ZB GaAs | DFT (r2SCAN) | atomic volume 23 A^3/atom [measured: volume = 22.59 Å³/atom (diffraction)]
InAlSb2 (P-4m2), -2.25% biaxial strain in the (001) plane | DFT (PBEsol) | atomic volume 31 A^3/atom
YScAlN$_{3}$ (P3m1) | PET-OMAD-S (machine-learned potential) | atomic volume 11 A^3/atom
SnGeSi$_{4}$ (I$\bar{4}$m2) | PET-OMAD-S (machine-learned potential) | atomic volume 23 A^3/atom
Pd (Fm-3m), at 20 GPa | DFT (r2SCAN) | atomic volume 14 A^3/atom [measured: Pd (Fm-3m) at ambient pressure: volume = 14.71 Å³/atom (diffraction)]
Ir$_{2}$RhPt (P4mm) | DFT (PBE) | atomic volume 15 A^3/atom
CdAuSn (P63/mmc) | r2SCAN+rVV10 | atomic volume 22 A^3/atom
B2 RuAl (Pm$\bar{3}$m) | DFT (PBE) | atomic volume 14 A^3/atom [measured: volume = 13.39 Å³/atom (diffraction)]
hexagonal diamond Si (P63/mmc) | DFT (PBEsol) | atomic volume 20 A^3/atom [measured: Si (Fd-3m): volume = 20.02 Å³/atom (diffraction)]
B32 LiAl, uniaxially strained by +1% along [110] | DFT (PBEsol) | atomic volume 16 A^3/atom
vacancy-ordered double perovskite Cs$_{2}$SnCl$_{6}$ | PET-OMAD-S (machine-learned potential) | atomic volume 31 A^3/atom [measured: volume = 30.77 Å³/atom (diffraction)]
wurtzite BeO (P63mc) | DFT (r2SCAN) | atomic volume 7 A^3/atom [measured: volume = 6.90 Å³/atom (diffraction)]